Simulation summary

Within RPBE, C₈GeSi₇ (P3m1) is found to have an electron effective mass m* of 0.34 m_0. FeMn (P4/mmm) (cell parameters taken from MnGa) was studied in DFT (PBEsol), where its density of states N(E) averaged over approximately EF ± 0.2 eV equals 1.888 states/eV per atom, its mean Fermi speed equals 2.338 10⁵ m/s, its spin polarization near EF equals 12.50 % and its highest spin magnetic moment among all atomic sites equals 1.952 μB. HfSi3O8 (P2/m) was studied in SevenNet-l3i5 (machine-learned potential), where its atomic volume equals 9.1 Å³ per atom. C₂TaTi (R3̄m) was studied in rSCAN, where its atomic volume equals 10.6 Å³ per atom. Within DFT (PBE), an atomically thin sheet of Bi₂MnTe₄ (biaxial in-plane strain ε = +2%) is found to have an average nearest-neighbor distance of 3.023 Å, a distance between the outermost atomic planes of 10.67 Å, a shortest Mn–X distance (X in the first shell) of 2.962 Å and a longest Mn–neighbour distance in the first coordination sphere of 2.962 Å. B₁₂Th (Fm3̄m) (at 2.5 GPa) was studied in r2SCAN meta-GGA, where its density of states N(E) averaged over approximately EF ± 0.4 eV equals 0.122 states/eV per atom. Within PBE+D3(BJ), inverse perovskite Ba₃OPb ((001) plane strained biaxially by -1.6%) is found to have an elastic strain energy of 4.664 meV atom⁻¹ and a mean in-plane stress σ∥ (positive = tensile) of -1.417 GPa. O₂SnZn (P4mm) was studied in DFT-LDA, where its harmonic average of the effective mass of holes over crystal directions equals 1.353 m_0. COSn₂ (R3̄m) was studied in DFT (PBEsol), where its ρ equals 7.613 g/cm3, its average nearest-neighbor distance equals 2.416 Å, its a equals 3.456 Å, its cell length c equals 16.79 Å and its average distance from the Sn site to its 6 nearest neighbors equals 2.438 Å. Cu2FeSiTe4 (Fmm2) (+0.8% biaxial strain in the (001) plane) was studied in DFT (PBEsol), where its atomic volume equals 25.5 Å³ per atom. Co₄TaV (F4̄3m) (uniaxially strained by -3.6% along [001]) was studied in DFT (PBEsol), where its ρ equals 11.29 g/cm3, its average nearest-neighbor distance equals 2.391 Å, its shortest V–X distance (X in the first shell) equals 2.623 Å, its longest V–neighbour distance in the first coordination sphere equals 2.818 Å and its average transverse strain equals 1.234 %. Within DFT (PBEsol), GeO₇SiY₂ (Cm) is found to have an electron effective mass m* of 0.47 m_0. Within DFT (PBEsol), BrClCsIn (P4mm) (remark: doubtful) is found to have a harmonic average of the effective mass of holes over crystal directions of 1.253 m_0. Within r2SCAN meta-GGA, As4Sb2STe8 (C2/m) (remark: doubtful: it includes the strain energy of another functional's geometry) is found to have a formation energy from the elements of -0.01 eV per atom. Within DFT (PBEsol), CuAu-ordered InGaSb2 (P-4m2) (+1% uniaxial strain along [110]) is found to have an average transverse strain of -0.347 %. ilmenite-type MnSnO3 (R-3) was studied in r2SCAN meta-GGA, where its atomic volume equals 12.1 Å³ per atom. In the lab, it shows a volume of 12.02 Å³/atom (diffraction). Within PBE+D3(BJ), Al2SeS (R3m) is found to have a harmonic average of the effective mass of holes over crystal directions of 0.506 m_0, a Voigt–Reuss–Hill shear modulus of 19.53 GPa, a Young's modulus (Voigt–Reuss–Hill average) of 48.82 GPa, an elastic tensor component C11 of 102.7 GPa and an elastic tensor component C12 of 27.00 GPa. GeSi₇Ti₈ (P2/m) was studied in DFT (PBE), where its atomic volume equals 14.8 Å³ per atom. Br₂Cr (C2/m) (at 6 GPa) was studied in rVV10 (remark: not the ground state; without LO-TO splitting), where its highest phonon wavenumber at q = 0 (without LO–TO splitting) equals 265 cm-1. Within DFT (PBEsol), HfZr3S8 (C2/m) is found to have a formation energy from the elements of -1.37 eV per atom. chalcopyrite InLiTe₂ (I4̄2d) was studied in PET-OMat-S+D3(BJ) (machine-learned potential), where its lowest zone-centre optic mode frequency (negative when imaginary) equals 35.85 cm-1. CrO₃Y (Pnma) ((100) plane strained biaxially by +2%) was studied in PBE+U (remark: not the ground state), where its total magnetic moment per atom equals 0.60 μB/atom. Within AM05, CoNi₃O₄ (Cmmm) ([001] axis strained by +3%, remaining dimensions unchanged) is found to have a total magnetic moment per atom of 0.92 μB/atom. Within GFN1-xTB (tight binding), AgCl₂Cu (R3m) (at 3 GPa) is found to have an atomic volume of 22.4 Å³ per atom.